Compound, Symmetry, Method, Cell volume per atom [Å³/atom], measured
F3 Fr1 Hg1, Pm-3m, r2SCAN meta-GGA, 19.6, -
Al1 Mg4 Sc3, Immm, r2SCAN meta-GGA, 22.0, -
Cl1 I2 O1 Ta1, C2/m, r²SCAN+rVV10, 28.3, -
Mo1 O6 Pd1 Sr2, C2/m, r2SCAN meta-GGA, 13.6, -
Al1 Fe3 Mn4, Immm, r2SCAN meta-GGA, 12.7, -
Ac2 O6 Pu1, Pnnm, r2SCAN meta-GGA, 20.0, -
ZrPt2Si2, P4/nmm, r2SCAN meta-GGA, 16.1, -
Rb2UCl6 (rubidium hexachlorouranate(IV)), C2/m, r²SCAN+U, 32.8, -
Sc4MgCo, F-43m, r2SCAN meta-GGA, 21.3, -
RbNdP4O12, C2/c, r2SCAN meta-GGA, 14.0, volume 13.67 Å³/atom (diffraction)
YPdF5, P-1, r2SCAN meta-GGA, 16.4, -
Ag3 Pd6 V1, P21/m, r2SCAN meta-GGA, 15.5, -
B2 In1 Ir5 Sc2, P4/mbm, r2SCAN meta-GGA, 14.0, -
Ga3AsS3, Cm, r2SCAN meta-GGA, 22.6, -
La1 P2 Rh1 Ru1, I-4m2, r2SCAN meta-GGA, 17.9, -
Cr2 Cs3 K1 O8, P-3m1, r2SCAN meta-GGA, 20.3, -
Al7 Au1 Sr2, P4mm, r2SCAN meta-GGA, 21.7, -
Ge1 Nb8, Fmmm, r2SCAN meta-GGA, 17.7, -
Ba4 Co3 Cu5 O24 Sr4, P1, r²SCAN+U, 11.8, -
Zr5Mn7, P-1, r2SCAN meta-GGA, 17.6, -
C12H16N2O4, P21/c, r²SCAN+rVV10, 8.2, -
Nb1 Pd6 W1, Pmm2, r2SCAN meta-GGA, 15.0, -
Ce2 Ge3 O9, P-1, r²SCAN+U, 12.4, -
NiVSe4, Cm, r²SCAN+rVV10, 19.8, -
Cl6 Cu1 In1 Na1, C2, r²SCAN+rVV10, 23.5, -
Ba8 In2 Pt1, C2/m, r2SCAN meta-GGA, 51.7, -
Pu1 Rb1 Se4 Si1, P-1, r²SCAN+rVV10, 29.1, -
F1 O1 P1, P21, r²SCAN+rVV10, 15.2, -
Cs1 Rb1 Si1 Te3, C2/m, r²SCAN+rVV10, 41.9, -
Au1 In2 Mg5 Pd2, P4/mbm, r2SCAN meta-GGA, 19.7, -
Ga3 Y2, Cmcm, r2SCAN meta-GGA, 22.1, -
TiVS3, P21/m, r2SCAN meta-GGA, 17.6, -